First-principles data

Hg3MgS4 [P3m1, no. 156], +4.5% shear strain between [1-100] and [0001] | DFT (r2SCAN) | calculated smallest direct gap 0.411 eV
Na2SrPbBr6 [R3] | hybrid DFT (HSE06) | calculated smallest direct gap 4.848 eV
AlMnSi [Pnma, no. 62] | DFT (r2SCAN) | calculated smallest direct gap 1.075 eV
rock-salt strontium oxide, at 16 GPa | LDA (VWN) | calculated smallest direct gap 2.979 eV; vs experiment: SrO (Fm-3m): smallest direct gap = 5.79 eV (at X, at an unstated temperature, by optical measurements, on a single crystal)
NaCl2 [C2/m] | hybrid DFT (HSE06) (remark: doubtful: it relaxed to a cell whose proportions differ from the given one's by over 8%) | calculated smallest direct gap 4.369 eV
Ga2InAlN3As [Cm, no. 8] | hybrid DFT (HSE06) | calculated smallest direct gap 0.970 eV
Al5InP6 [C222, no. 21] | hybrid DFT (HSE06) | calculated smallest direct gap 2.329 eV | hole mass (harmonic mean over directions) 0.336 m_e | shear modulus (Hill average) 47.93 GPa | Young's modulus (Hill average) 121.5 GPa | Poisson's ratio (Hill average) 0.267 | Vickers hardness (empirical estimate) 7.237 GPa
Ga2Ca3As4 [C2/c, no. 15], on the lattice of Ca3Ga2P4 | r2SCAN0 | calculated smallest direct gap 2.261 eV
InAlY2Cl8 [P-1, no. 2] | hybrid DFT (HSE06) | calculated smallest direct gap 3.329 eV
tetragonal barium tungstate, +1.2% shear strain between [110] and [001] | HLE17 | calculated smallest direct gap 4.904 eV
Cu2CaSiS2Se2 [Fmm2, no. 42] | B3PW91 | calculated smallest direct gap 3.082 eV
AuCsSe [Cmcm, no. 63] | MS2 | calculated smallest direct gap 2.221 eV